Calculated properties

At the PBEsol+DMFT level, CoPdAu2Sn4 [C2/m] shows a largest long-lived d-shell local moment in the paramagnetic state of 0.254 Bohr magnetons, a maximum instantaneous local moment of a d shell of 1.384 Bohr magnetons and a ratio of the quasiparticle effective mass to the band mass of 1.206.
At the AM05 level, Au₆Si [P4/mmm] shows a bulk modulus B of 155 GPa.
At the r2SCAN level, Bi₂LaMgNi₂ [P3̄m1] shows a near-Fermi-level density of states (DOS, window half-width ≈ 0.2 eV) of 0.579 states/eV per atom.
In the lab, MgAu2Ga (P63/mmc) shows a volume of 17.91 Å³/atom (297 K, diffraction). According to WC, MgAu2Ga [Fm-3m] has a mean atomic volume of 17.1 Å³/atom.
According to rVV10, C₁₀H₈I₂N₂Pt [C2/c] (at 6 GPa) (remark: doubtful) has a conduction-band effective mass of 2.62 m₀.
According to v2-sregTM, In₄Y [P2₁/m] has a near-Fermi-level density of states (DOS, window half-width ≈ 0.2 eV) of 0.405 states/eV per atom.
At the TPSS level, Sb₂TeY₃ [P3̄m1] (remark: doubtful: it includes the strain energy of another functional's geometry) shows a formation energy per atom of -1.34 eV per atom.
At the PBEsol level, AgF₆V [R3̄] shows a polycrystalline shear modulus in the Voigt-Reuss-Hill approximation of 7.95 GPa, an E_Hill of 19.71 GPa, an elastic stiffness constant C11 of 21.56 GPa, an elastic stiffness constant C12 of 2.07 GPa and an elastic stiffness constant C13 of 11.50 GPa.